Simulation summary

Within DFT-LDA, Al4PN3 (P-43m) is found to have an E_form of -1.13 eV per atom.
Within DFT-LDA, yttrium tantalate (YTaO4) (P21) (remark: doubtful: it includes the strain energy of another functional's geometry) is found to have an E_form of -3.72 eV per atom. When YTaO4 (M' monoclinic, P2/c) is measured, the formation enthalpy is -2067 kJ/mol (powder, 298 K, oxide melt solution calorimetry with literature oxide enthalpies).
ZnCd2S2Se (P3m1) was studied in DFT-LDA, where its E_form equals -0.67 eV per atom.
Within RPBE, the rhenium molybdenum oxide Re3MoO12 (P4/mmm) (remark: doubtful: it includes the strain energy of another functional's geometry) is found to have an E_form of -1.63 eV per atom.
Mg3CoCr8O16 (Cm) was studied in PBE+U, where its E_form equals -2.51 eV per atom.
TiGeO4 (P-4m2) was studied in rev-vdW-DF2, where its E_form equals -2.38 eV per atom.
Ge2SSe3 (C2) was studied in PET-OMat-S (machine-learned potential), where its E_form equals -0.27 eV per atom.
CuAu-ordered InGaP2 (P-4m2) was studied in DFT (PBE), where its E_form equals -0.30 eV per atom.
Within DFT (PBEsol), LiMgAuSn intermetallic (F-43m) is found to have an E_form of -0.45 eV per atom.
Within PET-MAD-S 1.6 (machine-learned potential), the yttrium aluminum arsenide Y2AlAs3 (P-6m2) is found to have an E_form of -1.08 eV per atom.
Within vdW-DF-cx, Cd2MgS2Se (P3m1) is found to have an E_form of -0.91 eV per atom.
the neodymium vanadium phosphide NdV3P3 (Pmc21) was studied in DFT (PBE), where its E_form equals -0.57 eV per atom.
Ba3O2Te (I4/mmm) was studied in DFT (PBEsol), where its E_form equals -1.91 eV per atom.
CoAgSnSb (Pmn21) was studied in r2SCAN meta-GGA (remark: doubtful: it includes the strain energy of another functional's geometry), where its E_form equals 0.21 eV per atom.
Within PET-OMAD-S (machine-learned potential), LiBiSe3 (R-3c) is found to have an E_form of -0.24 eV per atom.
Li2PbSbBi (P4mm) was studied in DFT (PBEsol), where its E_form equals -0.11 eV per atom.
cubic lead hafnate (started as Pmmm) was studied in rSCAN (remark: doubtful: it includes the strain energy of another functional's geometry), where its E_form equals -2.86 eV per atom.
TaAl5 intermetallic (P6322) was studied in DFT (PBE), where its E_form equals -0.17 eV per atom.
Within r2SCAN+D3(BJ), In2AsSb (P3m1) (remark: doubtful: it includes the strain energy of another functional's geometry) is found to have an E_form of -0.26 eV per atom.
Within PET-OMAD-S (machine-learned potential), YLuGaN3 (P3m1) is found to have an E_form of -1.17 eV per atom.
Within PBE+D3, Al2SiO5 (C2/c) is found to have an E_form of -2.89 eV per atom. As measured, Al2SiO5 (sillimanite, Pnma) has a formation enthalpy of -2587.8 kJ/mol (298 K).
SnCdSeTe (P-6m2) was studied in r2SCAN+D3(BJ), where its E_form equals -0.16 eV per atom.
EuPt2In6Al (I4/mmm) was studied in PBE+U, where its E_form equals -0.41 eV per atom.
GeSnO2 (P4mm) was studied in SevenNet-l3i5 (machine-learned potential) (remark: doubtful: it includes the strain energy of another functional's geometry), where its E_form equals -1.13 eV per atom.